We ran HSEsol on a (100)-oriented tetragonal SrPdAl$_3$ surface in No. 107 (10.8 Å film) and found that its calculated band gap is 0.00 eV.
When bulk U2PtC2 (I4/mmm) is measured, the band gap is 0 eV (a metal, no gap). When a (110)-oriented tetragonal U$_2$PtC$_2$ surface in No. 139 (7.4 Å film) is calculated with DFT (PBEsol), the calculated band gap is 0.00 eV.
When an atomically thin sheet of rhombohedral antimony phosphide in No. 160 (5 layers) is calculated with DFT-LDA, the calculated band gap is 0.00 eV.
We ran r2SCAN meta-GGA on monoclinic ordered Li$_2$Zr$_{0.5}$Ti$_{0.5}$O$_3$ in No. 5 and found that its mean electron effective mass is 1.10 electron masses.
In the lab, CsPbBr3 (Pnma) shows an ionisation energy of 5.8 eV (film). We ran DFT-LDA on a (100)-oriented orthorhombic cesium lead bromide surface in No. 63 (6.7 Å film) and found that its ionization potential is 4.66 eV.
We ran r2SCAN meta-GGA on Sc substituting for Y in rock-salt YN in Fm-3m (1 in 16) and found that its lattice constant a is 4.875 Å, its mean distance from the doped site to its 6 nearest neighbours is 2.382 Å and its change in volume per atom is -1.312 %.
When a (10$\bar{1}$0)-oriented trigonal ordered Cs$_{0.5}$K$_{0.5}$NaTe surface in No. 164 (4.6 Å film) is calculated with AM05, the calculated smallest direct gap is 1.349 eV.
We ran r2SCAN meta-GGA on Ga2Al3BAs6 in Pm and found that its lattice constant a is 6.791 Å, its lattice constant b is 3.908 Å and its lattice constant c is 9.603 Å.
We ran HSE06 hybrid DFT on the neutral copper self-interstitial in triclinic AuCuSn$_2$ in No. 1 (24-atom cell, from the pure elements) (remark: doubtful: it includes the strain energy of another functional's geometry) and found that its formation energy is 0.09 eV.
We ran BEEF-vdW on rhombohedral LaY$_2$Fe$_9$ in No. 166 (remark: doubtful: it includes the strain energy of another functional's geometry) and found that its formation energy is -0.03 eV per atom.
We ran PBEsol+DMFT on B2 iron monosilicide and found that its largest lasting moment of a d shell in the paramagnet is 0.118 μB, its largest instantaneous moment of a d shell is 1.553 μB and its mass enhancement of the quasiparticles is 1.298.
When a neutral Ti vacancy in Sr2Ti2O5 in P4/mmm (36-atom cell, from the pure elements) is calculated with HSE06 hybrid DFT (remark: doubtful: it includes the strain energy of another functional's geometry), the formation energy is 2.93 eV.
When a neutral Ni vacancy in CaPdNi2 in R-3m (36-atom cell, from the pure elements) is calculated with MACE-MPA-0 (machine-learned potential), the formation energy is 1.03 eV.
When orthorhombic BaPd$_4$B in No. 62 is calculated with DFT (PBEsol), the volume is 16.8 Å³ per atom.
We ran SCAN+rVV10 on tetragonal Ir$_5$Sn$_7$ in No. 107 and found that its density of states within about 0.4 eV of the Fermi level is 0.359 states/eV per atom.
When Si2PN in P2/m is calculated with r²SCAN0, the median energy of the optical transitions is 6.367 eV.